Computed values

At the PBEsol level, rock-salt ZrC (+1.5% biaxial strain in the (110) plane) shows a density of states within about 0.2 eV of the Fermi energy of 0.154 states/eV per atom, a mean Fermi velocity ⟨vF⟩ of 5.422 10⁵ m/s, a total energy per atom referenced to zero strain of 8.959 meV atom⁻¹ and an avg. in-plane stress (+ = tension) of 7.338 GPa. According to PBEsol, rhombohedral Sn3Si7 (space group R3m) (on the lattice of Ge3Si7) has a density of states within about 0.2 eV of the Fermi energy of 0.108 states/eV per atom. According to HSE06, cubic BaY3Pd (space group Pm-3m) has a density of states within about 0.2 eV of the Fermi energy of 0.909 states/eV per atom. As measured, CoNi3 (alloy, Fm-3m) has an ordered moment of 1.9 μB (for Co, neutron diffuse scattering). At the OFR2 level, rhombohedral CoNi3 (space group R-3m) shows a density of states within about 0.2 eV of the Fermi energy of 1.175 states/eV per atom, a mean Fermi velocity ⟨vF⟩ of 3.072 10⁵ m/s, a spin polarization near EF of -73.12 % and a highest spin moment of any atom of 1.733 μB. At the WC level, hexagonal Ti4C2AsP (space group P-6m2) shows a density of states within about 0.2 eV of the Fermi energy of 0.643 states/eV per atom. According to PBEsol, Sc4SbTe4 (space group C2/m) (-3% uniaxial strain along [001]) has a density of states within about 0.2 eV of the Fermi energy of 0.319 states/eV per atom, a total energy per atom referenced to zero strain of 4.777 meV atom⁻¹ and a stress along the uniaxial loading direction (positive for tension) of -1.927 GPa. At the AM05 level, SnGe2 (space group P-3m1) shows a density of states within about 0.2 eV of the Fermi energy of 0.056 states/eV per atom. According to r2SCAN, rhombohedral TiNb2TaC3 (space group R3m) has a density of states within about 0.2 eV of the Fermi energy of 0.514 states/eV per atom. According to PBEsol, orthorhombic Ba2Bi3 (space group Immm) has a density of states within about 0.2 eV of the Fermi energy of 0.450 states/eV per atom. According to TM, orthorhombic NiAs2 (space group Pnnm) (on the lattice of NiP2) has a density of states within about 0.2 eV of the Fermi energy of 0.276 states/eV per atom. At the LDA level, Mg2Rh (space group I4/mcm) shows a density of states within about 0.2 eV of the Fermi energy of 0.350 states/eV per atom. At the HSE06 level, cubic RuNi7 (space group Fm-3m) shows a density of states within about 0.2 eV of the Fermi energy of 0.428 states/eV per atom, a spin polarization near EF of -60.49 % and a highest spin moment of any atom of 2.021 μB. At the PBEsol+SOC level, tetragonal MgCoNi2C (space group P4/mmm) shows a density of states within about 0.2 eV of the Fermi energy of 0.698 states/eV per atom. According to r²SCAN+rVV10, tetragonal SnS2 (space group I4/mmm) has a density of states within about 0.2 eV of the Fermi energy of 0.503 states/eV per atom. According to MS0, orthorhombic La2NiZn (space group Amm2) (-1.5% biaxial strain in the (001) plane) has a density of states within about 0.2 eV of the Fermi energy of 0.929 states/eV per atom and a mean Fermi velocity ⟨vF⟩ of 2.470 10⁵ m/s. At the r2SCAN level, tetragonal HfTiSi (space group P4/nmm) shows a density of states within about 0.2 eV of the Fermi energy of 0.778 states/eV per atom, a Drude plasma energy ħω_p averaged over directions of 3.934 eV, a ħω_p,ab of 4.337 eV, an ωp ∥ c of 2.970 eV, a ρ0λ averaged over transport directions of 11.93 10⁻¹⁶ Ω m² and a basal-plane resistivity scaling figure of merit (ρ0λ) of 9.725 10⁻¹⁶ Ω m². At the HSE06 level, tetragonal PtAu4 (space group I4/m) (+1.5% biaxial strain in the (100) plane) shows a density of states within about 0.2 eV of the Fermi energy of 0.265 states/eV per atom, a total energy per atom referenced to zero strain of 3.041 meV atom⁻¹ and an avg. in-plane stress (+ = tension) of 1.480 GPa. According to OFR2, tetragonal Hf2Mo (space group I4/mmm) has a density of states within about 0.2 eV of the Fermi energy of 1.357 states/eV per atom and a mean Fermi velocity ⟨vF⟩ of 3.367 10⁵ m/s. According to MS1, hexagonal Hf2ScN (space group P63/mmc) (on the lattice of Hf2InN) has a density of states within about 0.2 eV of the Fermi energy of 0.699 states/eV per atom. According to LDA, half-Heusler MgAuSn has a density of states within about 0.2 eV of the Fermi energy of 0.337 states/eV per atom and a mean Fermi velocity ⟨vF⟩ of 10.13 10⁵ m/s. At the r2SCAN level, cubic VRhSb (space group F-43m) (at 2.5 GPa) shows a density of states within about 0.2 eV of the Fermi energy of 0.686 states/eV per atom, a mean Fermi velocity ⟨vF⟩ of 2.008 10⁵ m/s, a spin polarization near EF of 99.76 % and a highest spin moment of any atom of 1.248 μB. According to GFN1-xTB (tight binding), orthorhombic Ge8SiC (space group Imm2) (-3.6% biaxial strain in the (001) plane, other dimensions held) has a density of states within about 0.2 eV of the Fermi energy of 0.086 states/eV per atom, a total energy per atom referenced to zero strain of 37.13 meV atom⁻¹ and an avg. in-plane stress (+ = tension) of -8.183 GPa. According to mBEEF, monoclinic ZrTiTe4 (space group C2/m) (+1.2% uniaxial strain along [100]) has a density of states within about 0.2 eV of the Fermi energy of 0.316 states/eV per atom. According to r²SCAN+SOC, tetragonal V2MoAu (space group P4/mmm) has a density of states within about 0.2 eV of the Fermi energy of 1.063 states/eV per atom and a mean Fermi velocity ⟨vF⟩ of 2.606 10⁵ m/s.